DFT-PBEsol run on LaNi12B6 (space group No. 36) finished: spin moment of nickel = 0.00 Bohr magnetons
DFT-PBE run on marcasite-type OsP2 finished: a-axis length = 5.129 Å, b-axis lattice constant = 5.934 Å, lattice parameter c = 2.947 Å [lab value: a = 5.101, b = 5.902, c = 2.918 Å (on the paper's own axes)]